According to DD-r2SCANH with spin-orbit coupling, strontium tetrafluoroberyllate (SrBeF<sub>4</sub>) (P2<sub>1</sub>/c, no. 14) has an E<sub>g</sub>^dir − E<sub>g</sub> (DD-r2SCANH) of 0.00 eV. When CuI (cubic (Td)) is measured, the electron mass is 0.3 m_e (single crystal). At the r2SCAN+D4 level, rhombohedral copper monoiodide (R-3m, no. 166) shows a DOS effective mass of electrons m<sub>de</sub> of 0.25 m_e, a smallest splitting between the lowest and next conduction bands near the conduction band minimum of 1.24 eV, a m*<sub>e</sub> along the lightest axis of 0.20 m_e, a largest principal value of the conduction-band effective mass tensor of 0.30 m_e, an interband spacing to the next-higher band at the electron band edge of 1.34 eV and a valence-band DOS effective mass of 3.31 m_e. At the DFT-r2SCAN level, KLaS<sub>4</sub> (P4/nbm, no. 125) shows a mean atomic volume of 25.3 Å³ per atom. According to optB86b-vdW, MoI2F6 (Fmm2) has a ΔH<sub>f</sub> of -2.01 eV atom⁻¹. According to DFT-HSE06, double perovskite Sr<sub>2</sub>LuTaO<sub>6</sub> has a theoretical band gap E<sub>g</sub> of 5.49 eV. According to r2SCAN with the coupling to phonons, ZrAlSi (Cmcm, no. 63) has an electronic heat capacity coefficient γ<sub>el</sub> (r2SCAN functional) of 4.42 mJ/(mol K²). At the r2SCAN+rVV10 level, rhombohedral ZnIn2S4 (R3m) shows a m<sub>e</sub>* of 0.19 m_e. According to DFT-r2SCAN, Li2Sn2O5 (C2/m) has a mean atomic volume of 11.4 Å³ per atom. According to an optimally tuned hybrid (PBE-based, with a spin-orbit correction), TlAgCdSe2 (P3m1) has a theoretical lowest direct band gap minus fundamental band gap from the optimally tuned hybrid of 0.05 eV. According to DFT-r2SCAN, Hf<sub>2</sub>(CN<sub>2</sub>)N<sub>2</sub> (P-3m1, no. 164) has a clamped-ion dielectric permittivity ε(∞) of 5.95, a frequency of the softest optical mode at the Brillouin-zone center of 116 1/cm, a wavenumber of the highest vibrational mode at the Brillouin zone center with TO–LO splitting of 2237 1/cm and a mean infrared-active phonon frequency of 212 1/cm. According to DFT-r2SCAN, Na<sub>6</sub>H<sub>2</sub>TeS (Fm-3m, no. 225) has a mean atomic volume of 19.1 Å³ per atom. At the optB86b-vdW level, NO2Cl (P-421m) shows a net spin moment of 0.00 Bohr magnetons per atom. According to a learned potential, on a structure that the potential relaxed and DFT didn't, Li<sub>5</sub>BeTlB<sub>3</sub> (Pmm2, no. 25) has an equilibrium volume V<sub>0</sub> from ML force field relaxation only (no DFT relaxation) of 13.36 Å³ per atom, a formation energy from a machine-learning potential on its own relaxed structure without DFT relaxation of -0.019 eV atom⁻¹ and a MLIP energy above competing phases (MLIP-relaxed structure, no DFT relaxation) of 206 meV/atom. At the r2SCAN with the coupling to phonons level, CuNb<sub>2</sub>Se<sub>4</sub> (P3m1, no. 156) shows an electronic heat capacity coefficient γ<sub>el</sub> (r2SCAN functional) of 14.65 mJ/(mol K²). According to DFT-r2SCAN, CaNiH<sub>3</sub> (Pm-3m, no. 221) has a mass per unit volume of 3.94 g/cc, a formation energy with respect to competing phases of -22 meV/atom, an energy of cohesion of 3.27 eV atom⁻¹ and an electronic density of states at the Fermi level N(E<sub>F</sub>) of 0.16 per eV per atom. According to DFT-r2SCAN, Zr<sub>2</sub>B<sub>2</sub>N (R-3m, no. 166) has a net spin moment of 0.00 Bohr magnetons per atom. At the DFT-r2SCAN level, MgHfN<sub>2</sub> (R-3m, no. 166) shows a G of 143.9 GPa and a Young's modulus of elasticity of 347 GPa. According to r2SCAN+D4, ScOI (Pmmn) (remark: without LO-TO splitting) has a highest optical phonon frequency at Γ of 548 1/cm. According to DFT-r2SCAN, Cu2MoSe4 (I-42m) has a m<sub>h</sub>* along the heaviest direction of 6.54 m_e, a splitting between the top two valence bands at the VBM of 0.02 eV, a smallest splitting between the lowest and next conduction bands near the conduction band minimum of 0.00 eV, a minimum energy spacing between the highest and second-highest valence bands near the band edge of 0.00 eV and a heavier-carrier mean m* of 1.98 m_e. As measured, ZnMoO4 (P2/c) has a highest zone-centre phonon of 878 cm⁻¹ (powder, FT-Raman). At the r2SCAN+D4 level, wolframite-type zinc molybdenum oxide (remark: without LO-TO splitting) shows a highest optical phonon frequency at Γ of 884 1/cm. At the r2SCAN with spin-orbit coupling level, RbThTeF<sub>3</sub> (P3m1, no. 156) shows a r²SCAN spin-splitting energy ΔE at the VBM of 0.000 meV, an α<sub>R</sub> (VBM, r2SCAN) of 0.00 eV Å, a conduction-band-edge spin splitting calculated with r²SCAN of 184 meV and a valley splitting energy at the top of the valence band with the r2SCAN meta-GGA of 0.000 meV. According to DFT-r2SCAN, BaAu<sub>2</sub>H<sub>2</sub> (P-6m2, no. 187) has a mass per unit volume of 9.09 g/cc, an energy of cohesion of 3.17 eV atom⁻¹ and an electronic density of states at the Fermi level N(E<sub>F</sub>) of 0.141 per eV per atom. At the optB86b-vdW level, 2H-LiNbSe<sub>2</sub> shows a ΔH<sub>f</sub> of -1.12 eV atom⁻¹. At the DFT-r2SCAN level, Rb<sub>2</sub>AgAsCl<sub>6</sub> (Fm-3m, no. 225) shows a m<sub>h</sub>* along the heaviest direction of 0.449 m_e, a splitting between the top two valence bands at the VBM of 1.11 eV, a highest conduction- or valence-band effective mass m* in any direction of 0.45 m_e and a larger of the electron and hole density-of-states effective masses of 1.21 m_e. At the DFT-r2SCAN level, La<sub>2</sub>CBr (R-3m, no. 166) shows a mass per unit volume of 6.12 g/cc, a formation energy with respect to competing phases of -22 meV/atom, an energy of cohesion of 5.31 eV atom⁻¹ and an electronic density of states at the Fermi level N(E<sub>F</sub>) of 0.44 per eV per atom. According to DFT-r2SCAN, Li<sub>3</sub>BeAsS (P4/nmm, no. 129) has a ΔH<sub>f</sub> of -1.00 eV atom⁻¹. At the DFT-HSE06 level, RaBaZnN2 (P4/nmm) shows an assured HSE06 complexity factor for holes of 1.5, an assured hole DOS mass m<sub>dh</sub> calculated with the HSE06 hybrid functional of 0.99 m_e, a min[E<sub>CB2</sub>(k) − E<sub>CB1</sub>(k)] for k near the CBM (HSE06, up to 5 eV) of 0 eV, an average effective mass of the heavier carrier (HSE06) of 0.94 m_e and a HSE06 contrast between electron and hole directions of 32.2. At the DFT-PBEsol level, Zr3Sb (Pm-3n) shows a logarithmically averaged phonon energy ħω_log of 12.8 meV, an intrinsic London penetration depth of 71 nm, a superconducting coherence length in the clean limit of 15 nm, a superconducting gap variation over the Fermi surface of 33 % and a λ × mean-squared phonon energy of 251 meV². According to DFT-r2SCAN, ThSi<sub>2</sub>N<sub>4</sub> (I-4, no. 82) has a net spin moment of 0.00 Bohr magnetons per atom. According to DFT (LDA), ScCrB4 (Cmmm) has an inverse absorption coefficient α⁻¹ at 30.4 nm from time-dependent density functional theory of 11.6 nm, an inverse absorption coefficient α⁻¹ at 58.4 nm from time-dependent density functional theory of 9.0 nm, a reflectance at a wavelength of 30.4 nm from time-dependent density functional theory of 2.29 % and a reflectance at a wavelength of 58.4 nm from time-dependent density functional theory of 27.0 %. At the DFT-PBEsol level, Mg2TlPb (Fm-3m) shows a logarithmically averaged phonon energy ħω_log of 5.2 meV, an intrinsic London penetration depth of 34 nm, a superconducting coherence length in the clean limit of 324 nm, a superconducting gap variation over the Fermi surface of 24 % and a λ × mean-squared phonon energy of 70 meV². At the DFT-r2SCAN level, ScRu<sub>2</sub>NbTe<sub>2</sub> (P-4m2, no. 115) shows a ΔH<sub>f</sub> of -0.67 eV atom⁻¹.